Task: estimate the HSE06 result for cadmium metasilicate (CdSiO3) [Pm-3m].
Answer: volumetric mass density 6.862 g/cm^3, average nearest-neighbor distance 1.935 Å, cell length a 3.573 Å and mean Cd–neighbor distance (12 nearest neighbors) 2.527 Å
Measurements on CdSiO3 (rhombic) find a density of 4.93 g/cm³.

Task: estimate the r2SCAN result for LaCoGe3 [I4mm].
Answer: volumetric mass density 7.451 g/cm^3, average nearest-neighbor distance 2.486 Å, cell length a 4.338 Å, c 9.845 Å and mean nearest-neighbor distance d_NN(Ge) 2.333 Å
As measured, LaCoGe3 (I4mm) has a = 4.351, c = 9.872 Å (tetragonal BaNiSn3 type, 300 K, powder X-ray diffraction).

Task: estimate the r2SCAN result for Zn2SeS [P4/mmm] (1 + 1 superlattice).
Answer: volumetric mass density 5.728 g/cm^3, average nearest-neighbor distance 2.596 Å, cell length a 3.675 Å, c 5.191 Å, mean Se–neighbor distance (6 nearest neighbors) 2.597 Å and mean S–neighbor distance (6 nearest neighbors) 2.597 Å

Task: estimate the r2SCAN result for WPd2Cd [R-3m].
Answer: volumetric mass density 13.17 g/cm^3, average nearest-neighbor distance 2.771 Å, cell length a 2.847 Å and mean Cd–neighbor distance (12 nearest neighbors) 2.868 Å

Q: What does r2SCAN give for Nb2NiPt [Pmm2] (1 + 1 superlattice)?
A: The volumetric mass density is 11.94 g/cm^3, the average nearest-neighbor distance is 2.731 Å, the cell length a is 2.751 Å, the lattice constant b is 4.502 Å, the c is 4.938 Å and the mean Pt–neighbor distance (12 nearest neighbors) is 2.786 Å.

Q: What does r2SCAN give for Rh10SnPb [Cmmm] (2 + 2 superlattice)?
A: The volumetric mass density is 12.56 g/cm^3, the average nearest-neighbor distance is 2.691 Å, the cell length a is 3.895 Å, the lattice constant b is 11.75 Å, the c is 15.65 Å and the mean Sn–neighbor distance (12 nearest neighbors) is 2.777 Å.

Q: What does HSE06 give for Mg2HgAs2 [P3m1]?
A: The volumetric mass density is 6.112 g/cm^3, the average nearest-neighbor distance is 2.718 Å, the cell length a is 4.270 Å, the c is 6.865 Å and the mean Hg–neighbor distance (7 nearest neighbors) is 2.854 Å.

Q: What does r2SCAN give for Sr2Y2CuAgSeSTe4 [Amm2] (1 + 1 superlattice)?
A: The volumetric mass density is 5.687 g/cm^3, the average nearest-neighbor distance is 2.750 Å, the cell length a is 10.71 Å, the lattice constant b is 4.322 Å, the c is 14.46 Å and the mean Cu–neighbor distance (4 nearest neighbors) is 2.582 Å.

Task: estimate the r2SCAN result for CdHgTe2 [P4/nmm] (2 + 2 superlattice).
Answer: volumetric mass density 8.280 g/cm^3, average nearest-neighbor distance 3.013 Å, cell length a 4.259 Å, c 12.56 Å, mean Cd–neighbor distance (6 nearest neighbors) 3.018 Å and mean Hg–neighbor distance (6 nearest neighbors) 3.093 Å

Task: estimate the HSE06 result for SrY2S4 [P2/m].
Answer: volumetric mass density 3.453 g/cm^3, average nearest-neighbor distance 2.756 Å, cell length a 6.778 Å, lattice constant b 4.026 Å, c 7.270 Å and β angle of the conventional unit cell 107.4 deg
Experimentally, SrY2S4 (Th3P4 type, I-43d) has a density of 4.2 g/cm³ (pycnometer).

Q: What does PBEsol give for MgRuZn [Amm2]?
A: The volumetric mass density is 7.266 g/cm^3, the average nearest-neighbor distance is 2.707 Å, the cell length a is 4.441 Å, the lattice constant b is 2.746 Å, the c is 14.30 Å and the mean Ru–neighbor distance (12 nearest neighbors) is 2.738 Å.

Q: What does PBEsol give for full-Heusler MnCo2Al?
A: The volumetric mass density is 7.460 g/cm^3, the average nearest-neighbor distance is 2.435 Å, the cell length a is 5.624 Å and the mean Al–neighbor distance (8 nearest neighbors) is 2.435 Å.
In experiments on MnCo2Al (Fm-3m), a = 5.756 Å (bulk).

Q: What does r2SCAN give for MoV4 [I4/m]?
A: The volumetric mass density is 7.237 g/cm^3, the average nearest-neighbor distance is 2.601 Å, the cell length a is 6.745 Å, the c is 3.023 Å and the mean Mo–neighbor distance (8 nearest neighbors) is 2.602 Å.

Q: What does r2SCAN give for SrNiRuSi2 [I-4m2]?
A: The volumetric mass density is 5.750 g/cm^3, the average nearest-neighbor distance is 2.514 Å, the cell length a is 4.020 Å, the c is 10.85 Å and the mean Si–neighbor distance (4 nearest neighbors) is 2.336 Å.

Task: estimate the r2SCAN result for MnFeCoGa [I-4m2] (3 + 3 superlattice).
Answer: volumetric mass density 8.005 g/cm^3, average nearest-neighbor distance 2.516 Å, cell length a 4.207 Å, c 16.84 Å, mean Mn–neighbor distance (8 nearest neighbors) 2.553 Å and mean Fe–neighbor distance (8 nearest neighbors) 2.505 Å

Q: What does HSE06 give for BeAlGaTe4 [I-4] (1 + 1 superlattice)?
A: The volumetric mass density is 5.074 g/cm^3, the average nearest-neighbor distance is 2.518 Å, the cell length a is 5.854 Å, the c is 11.77 Å, the mean Al–neighbor distance (4 nearest neighbors) is 2.627 Å and the mean Ga–neighbor distance (4 nearest neighbors) is 2.647 Å.

Task: estimate the PBEsol result for TaNbCo3Ru [P2/c] (2 + 2 superlattice).
Answer: volumetric mass density 11.80 g/cm^3, average nearest-neighbor distance 2.507 Å, cell length a 4.839 Å, lattice constant b 9.483 Å, c 8.206 Å and β angle of the conventional unit cell 124.4 deg

Q: What does PBEsol give for MgCd2Ga [Cmcm]?
A: The volumetric mass density is 6.606 g/cm^3.

Q: What does r2SCAN give for TaNbMn2Ni4 [P4/nmm] (2 + 2 superlattice)?
A: The volumetric mass density is 10.09 g/cm^3, the average nearest-neighbor distance is 2.606 Å, the cell length a is 3.685 Å, the c is 14.99 Å, the mean Ta–neighbor distance (12 nearest neighbors) is 2.616 Å and the mean Nb–neighbor distance (12 nearest neighbors) is 2.625 Å.

Task: estimate the PBEsol result for CoNiSi2 [P21/m] (2 + 2 superlattice).
Answer: volumetric mass density 6.510 g/cm^3, average nearest-neighbor distance 2.319 Å, cell length a 4.704 Å, lattice constant b 2.848 Å, c 6.618 Å and β angle of the conventional unit cell 90.10 deg

Task: estimate the PBEsol result for IrCd4 [Ccce].
Answer: volumetric mass density 9.182 g/cm^3, average nearest-neighbor distance 2.694 Å, cell length a 6.229 Å, lattice constant b 11.97 Å, c 6.227 Å and mean Cd–neighbor distance (9 nearest neighbors) 3.113 Å

Task: estimate the r2SCAN result for Ti2CdAu [P4mm] (1 + 1 superlattice).
Answer: volumetric mass density 9.558 g/cm^3, average nearest-neighbor distance 2.810 Å, cell length a 3.305 Å, c 6.445 Å, mean Au–neighbor distance (14 nearest neighbors) 3.019 Å and mean Cd–neighbor distance (14 nearest neighbors) 3.052 Å

Q: What does PBEsol give for HfFeZn2Ag2 [Imm2] (1 + 1 superlattice)?
A: The volumetric mass density is 10.29 g/cm^3, the average nearest-neighbor distance is 2.645 Å, the cell length a is 5.004 Å, the lattice constant b is 5.265 Å, the c is 7.114 Å and the mean Zn–neighbor distance (6 nearest neighbors) is 2.529 Å.

Q: What does r2SCAN give for scandium aluminate (ScAlO3) [Pm-3m]?
A: The volumetric mass density is 4.232 g/cm^3, the average nearest-neighbor distance is 1.955 Å, the cell length a is 3.610 Å and the mean Sc–neighbor distance (12 nearest neighbors) is 2.553 Å.
In experiments on ScAlO3 (perovskite, Pnma), the density is 4.28 g/cm³.

Task: estimate the HSE06 result for Ag2SiTeSe2 [Cmc21].
Answer: volumetric mass density 5.441 g/cm^3, average nearest-neighbor distance 2.428 Å, cell length a 12.39 Å, lattice constant b 7.463 Å, c 6.990 Å and mean Te–neighbor distance (4 nearest neighbors) 2.700 Å

Q: What does PBEsol give for TiCo2Rh [P4/mmm]?
A: The volumetric mass density is 9.355 g/cm^3, the average nearest-neighbor distance is 2.562 Å, the cell length a is 3.623 Å, the c is 3.634 Å and the mean Rh–neighbor distance (12 nearest neighbors) is 2.564 Å.

Task: estimate the r2SCAN result for Pd5Ru [Cmmm].
Answer: volumetric mass density 11.91 g/cm^3, average nearest-neighbor distance 2.718 Å, cell length a 3.896 Å, lattice constant b 11.70 Å, c 3.871 Å and mean Pd–neighbor distance (12 nearest neighbors) 2.754 Å

Q: What does PBEsol give for AuInGeSe2S2 [C2] (1 + 1 superlattice)?
A: The volumetric mass density is 6.084 g/cm^3, the average nearest-neighbor distance is 2.357 Å, the cell length a is 7.766 Å, the lattice constant b is 10.80 Å, the c is 5.505 Å and the β angle of the conventional unit cell is 134.2 deg.

Task: estimate the rev-vdW-DF2 result for VSeS [P-3m1] (4 + 4 superlattice).
Answer: volumetric mass density 4.902 g/cm^3, average nearest-neighbor distance 2.403 Å, cell length a 3.254 Å, c 23.93 Å, mean Se–neighbor distance (3 nearest neighbors) 2.481 Å and mean S–neighbor distance (3 nearest neighbors) 2.351 Å

Q: What does HSE06 give for AlGaSSe2 [Pmm2] (2 + 2 superlattice)?
A: The volumetric mass density is 3.441 g/cm^3, the average nearest-neighbor distance is 2.297 Å, the cell length a is 6.999 Å, the lattice constant b is 6.999 Å, the c is 11.30 Å and the mean Ga–neighbor distance (4 nearest neighbors) is 2.398 Å.

Task: estimate the r2SCAN result for CuAgCd10 [P4/mmm] (2 + 2 superlattice).
Answer: volumetric mass density 8.847 g/cm^3, average nearest-neighbor distance 2.981 Å, cell length a 3.103 Å, c 50.51 Å, mean Ag–neighbor distance (12 nearest neighbors) 3.010 Å and mean Cu–neighbor distance (12 nearest neighbors) 2.871 Å

Task: estimate the PBEsol result for Fe4RbKSe4 [P4/mmm] (1 + 1 superlattice).
Answer: volumetric mass density 5.428 g/cm^3, average nearest-neighbor distance 2.627 Å, cell length a 3.697 Å, c 14.86 Å, mean K–neighbor distance (20 nearest neighbors) 3.701 Å and mean Rb–neighbor distance (20 nearest neighbors) 3.788 Å